With HSE06, we obtain for C1 N4 O1 Zr6 (space group C2, no. 5) (+3% biaxial strain in the (001) plane) an average volume per atom of 13 Å^3/atom.
With PBEsol, we obtain for Cd2STe (space group R3m) an average volume per atom of 29 Å^3/atom.
Calculations on F (space group I4/m) (at 8 GPa) with rev-vdW-DF2 yield an average volume per atom of 11 Å^3/atom.
Calculations on Co2 Fe1 Pt5 (space group Cmmm, no. 65) with PBEsol yield an average volume per atom of 14 Å^3/atom.
With HSE06+D3(BJ), we obtain for Mo4 S1 Se6 Te1 (space group P1, no. 1) an average volume per atom of 20 Å^3/atom.
With PET-OMat-S (machine-learned potential), we obtain for Cu1 I1 O6 Sr1 (space group P-31c, no. 163) (-3% biaxial strain in the (0001) plane) an average volume per atom of 14 Å^3/atom.
Calculations on Al5 Co1 Pd3 Pt1 (space group Pmm2, no. 25) with PBEsol yield an average volume per atom of 14 Å^3/atom.
With r2SCAN+D3(BJ), we obtain for CH3Cl (space group P21/c, no. 14) (at 2 GPa) an average volume per atom of 10 Å^3/atom.
Calculations on Pb1 Ti5 (space group Cmmm, no. 65) (+1% biaxial strain in the (001) plane) with PET-OMat-S (machine-learned potential) yield an average volume per atom of 18 Å^3/atom.
Calculations on Li2 Mo1 Na1 O4 (space group I-4, no. 82) with PBEsol yield an average volume per atom of 12 Å^3/atom.
With SevenNet-0 (machine-learned potential), we obtain for Co2Ga3 (space group P-3m1) an average volume per atom of 14 Å^3/atom.
Calculations on TaSn2PtS8 (space group P2/m) with rev-vdW-DF2 yield an average volume per atom of 21 Å^3/atom.
Calculations on rhombohedral perovskite LaCrO3 (+1.5% biaxial strain in the (10-10) plane) with CHGNet 0.3.0 (machine-learned potential) yield an average volume per atom of 12 Å^3/atom. In experiments on unstrained LaCrO3 (R-3c), the volume is 11.79 Å³/atom (diffraction).
Calculations on Ge2 Ni1 Pd1 (space group P21/m, no. 11) (at 6 GPa) with vdW-DF2 yield an average volume per atom of 16 Å^3/atom.
Calculations on Ba1 Mn2 Si2 (space group I4/mmm, no. 139) with r2SCAN (remark: doubtful: it relaxed to a cell whose proportions differ from the given one's by over 8%) yield an average volume per atom of 21 Å^3/atom.
With BEEF-vdW, we obtain for B1 Mn2 (space group I4/mcm, no. 140) (+1.5% uniaxial strain along [100]) an average volume per atom of 9 Å^3/atom. As measured, unstrained B1 Mn2 (I4/mcm) has a volume of 9.29 Å³/atom (diffraction).